MgHg$_{2}$ (P6$_{2}$22) was studied in r2SCAN meta-GGA, where its atomic volume equals 21.9 A^3/atom. In experiments on MgHg2 (I4/mmm), the volume is 21.60 Å³/atom (diffraction).
Within r2SCAN meta-GGA, Li$_{2}$Mg$_{2}$In (R$\bar{3}$m) (wavelength: 300, thickness: 10) is found to have a CIELAB chroma C*$_{ab}$ of 2, a flat-surface solar absorptance of 28 %, a visible light transmission (VLT) at 10 nm film thickness of 16 %, a bandwidth of hyperbolic dispersion of 0.00 eV and a variation of reflectance R with polarisation at 300 nm of 1 points.
TiIr (P4/mmm) was studied in DFT (PBEsol), where its mass density equals 13.65 g/cm³ and its D(E$_{F}$) equals 1.04 per eV per atom.
Within DFT (PBEsol), TbMn$_{2}$Si$_{2}$ (I4/mmm) is found to have an E$_{f}$ of -0.64 eV atom⁻¹.
Within r2SCAN, for the best-conducting or the mean polarisation, CaAuZn (Pnma) (remark: above a zero of ε1 at 3.97 eV that is too damped to count) is found to have a lowest plasmon energy ħω_p (highest-conductivity or averaged polarization) of 8.74 eV.
KScTe2 (R-3m) was studied in HSE06 hybrid DFT, where its computed E$_{gap}$ equals 1.61 eV.
BaPb$_{4}$Se$_{5}$ (I4/m) was studied in HSE06 hybrid DFT, where its computed minimum direct band gap equals 1.66 eV.
Within G0W0 with spin-orbit coupling, Zn$_{2}$SeCl$_{2}$ (P$\bar{4}$m2) is found to have a computed E$_{gap}$ of 3.53 eV.
Within r2SCAN+rVV10, MoO$_{2}$Cl$_{2}$ (dichlorodioxomolybdenum(VI)) (Fmm2) is found to have an atomic volume of 20.9 A^3/atom.
Within r2SCAN meta-GGA, MgNiPdSn (F$\bar{4}$3m) is found to have a magnetization M of 0.00 μB/atom.
WOBr$_{3}$ (tungsten(V) oxytribromide) (Immm) was studied in r2SCAN meta-GGA, where its mass density equals 5.42 g/cm³, its formation energy with respect to competing phases equals -9 meV per atom and its E$_{coh}$ per atom equals 4.05 eV atom⁻¹. Experiment gives WOBr3 (phase not stated) a density of 5.87 g/cm³.
Within r2SCAN+D4, TiO(C$_{2}$O$_{4}$) (Imm2) is found to have a magnetization M of 0.00 μB/atom.
Within r2SCAN+rVV10, Na$_{2}$CdSnS$_{4}$ (I$\bar{4}$2m) is found to have an atomic volume of 21.9 A^3/atom.
ZnFe$_{4}$B$_{4}$ (Pmmn) was studied in r2SCAN meta-GGA, where its maximum on-site magnetic moment equals 2.08 Bohr magnetons, its saturation magnetisation μ_0M_s equals 1.13 T, its absolute DOS spin polarization at E$_{F}$ equals 39 % and its energy change from FM to the most stable non-FM ordering equals 6 meV per magnetic atom.
TlTaI$_{2}$Cl$_{6}$ (P$\bar{1}$) was studied in r2SCAN+rVV10, where its mass density equals 4.70 g/cm³, its formation energy with respect to competing phases equals 38 meV per atom and its E$_{coh}$ per atom equals 3.39 eV atom⁻¹.
Within r2SCAN+rVV10, CaPb$_{3}$Br$_{8}$ (Pm$\bar{3}$m) is found to have a lowest optical phonon frequency of -26 cm-1 and a maximum phonon frequency ω$_{max}$ of 170 cm-1.
MgPtGa (Pnma) was studied in r2SCAN meta-GGA, where its bandwidth of hyperbolic dispersion equals 0.00 eV, its CIELAB chroma C*$_{ab}$ equals 15, its L* value equals 85, its CIELAB a* equals 2, its b* (yellowness/blueness) equals 14 and its minimum plasma energy over polarizations equals 5.23 eV.
Within r2SCAN meta-GGA, VNi$_{2}$Ir (Pmmn) is found to have a magnetization M of 0.02 μB/atom.
Within r2SCAN meta-GGA, Cu3In (Fm-3m) is found to have a magnetization M of 0.00 μB/atom.
Within derived from perturbation theory for the dielectric response (r2SCAN), Bi$_{2}$Se$_{3}$ (dibismuth triselenide) (C2/m) is found to have a largest principal refractive index of 4.28 and a ⟨Z*⟩(Bi) of 6.24 e.
Tl$_{2}$Se$_{3}$Cl$_{2}$ (P2) was studied in r2SCAN+rVV10, where its E$_{f}$ equals -0.65 eV atom⁻¹.
KBO$_{2}$ (potassium metaborate) (R$\bar{3}$c) was studied in r2SCAN meta-GGA, where its mass density equals 2.40 g/cm³, its formation energy with respect to competing phases equals -49 meV per atom and its E$_{coh}$ per atom equals 5.65 eV atom⁻¹. When it is measured, the density is 2.3 g/cm³ (298 K).
Within r2SCAN meta-GGA, Pt$_{5}$Al$_{3}$ (Pbam) is found to have a majority-minus-minority spin polarisation of the current of 0.0 %, a smallest unscreened plasma frequency for any polarisation direction of 3.13 eV, a largest principal plasma frequency of 4.36 eV, a ρλ of 20.5 10⁻¹⁶ Ω m², a ρ$_{0λ}$ along the optimal transport axis of 16.2 10⁻¹⁶ Ω m² and a product of bulk resistivity and mean free path along the least favourable axis of 26.0 10⁻¹⁶ Ω m².
RbKSn$_{4}$ (F$\bar{4}$3m) was studied in r2SCAN meta-GGA, where its flat-surface solar absorptance equals 13 %, its −Re(ε)/Im(ε) at a wavelength of 555 nm equals 3.74, its spectral reflectance at 555 nm equals 87 %, its visible light transmission (VLT) at 10 nm film thickness equals 54 %, its variation of reflectance R with polarisation at 555 nm equals 0 points and its principal plasma energy ratio ħω_p,mid/ħω_p,max equals 1.
Tl$_{3}$InCl$_{4}$ (Pmm2) was studied in HSE06 hybrid DFT, where its computed E$_{gap}$ equals 2.31 eV.
Hf$_{6}$Be$_{22}$B (Fm$\bar{3}$m) was studied in r2SCAN meta-GGA, where its mass density equals 6.57 g/cm³, its formation energy with respect to competing phases equals 81 meV per atom, its E$_{coh}$ per atom equals 4.62 eV atom⁻¹ and its D(E$_{F}$) equals 0.24 per eV per atom.
Within a learned potential, Reuss's bound at 300 K, on a structure that the potential relaxed and DFT didn't, Ba$_{4}$Au$_{3}$ (I$\bar{4}$3d) is found to have a K$_{R}$ (300 K, MLIP) of 25.1 GPa.
Li3YBi2 (P-3m1) was studied in r2SCAN+rVV10, where its magnetization M equals 0.00 μB/atom.
Within r2SCAN meta-GGA, CrN (chromium(III) nitride) (P6$_{3}$/mmc) is found to have a magnetization M of 0.00 μB/atom.
PO$_{2}$ (Pnma) was studied in HSE06 hybrid DFT, where its computed E$_{gap}$ equals 6.85 eV.
Within r2SCAN meta-GGA, Ca$_{4}$MgTl$_{5}$ (P4/mmm) is found to have a magnetization M of 0.00 μB/atom.
Within r2SCAN meta-GGA, Hf$_{3}$Zr$_{3}$RuIn$_{2}$ (P$\bar{6}$2m) is found to have an atomic volume of 21.7 A^3/atom.